Computed values

Q: What does r2SCAN+rVV10 give for orthorhombic silicon diselenide?
A: The D_calc is 3.68 g/cm³, the formation energy ΔEcp relative to the most competing phases is 15 meV/atom and the cohesive energy per atom is 3.90 eV atom⁻¹.
As measured, it has a density of 3.65 g/cm³. As measured, SiSe2 (phase not stated) has a cohesive energy of 3.61 eV per atom (heats of formation).

Q: What does r2SCANh give for rhombohedral LaScH6 (space group R-3)?
A: The magnetic moment is 0.00 Bohr magnetons per atom.

Q: What does r2SCAN give for hexagonal Ba2Au2GaP (space group P-6m2)?
A: The ΔEf is -0.84 eV atom⁻¹.

Task: estimate the r2SCAN result for rhombohedral ZnPtO3 (space group R-3).
Answer: magnetic moment 0.00 Bohr magnetons per atom

Task: estimate the HSE06 result for tetragonal mercury indium sulfide (space group I-4).
Answer: ΔEf -0.57 eV atom⁻¹

Task: estimate the HSE06 result for Li2AlBS4 (space group I-4).
Answer: theoretical energy gap 4.07 eV

Q: What does r2SCAN give for hexagonal LiN2 (space group P6_3/mmc)?
A: The atomic volume is 9.4 Å3/atom.

Task: estimate the r2SCAN+rVV10 result for α-germanium selenide (space group Pnma).
Answer: theoretical min. direct gap 1.03 eV
In experiments on it, the smallest direct gap is 1.21 eV (orthorhombic layered, 300 K, photoreflectance).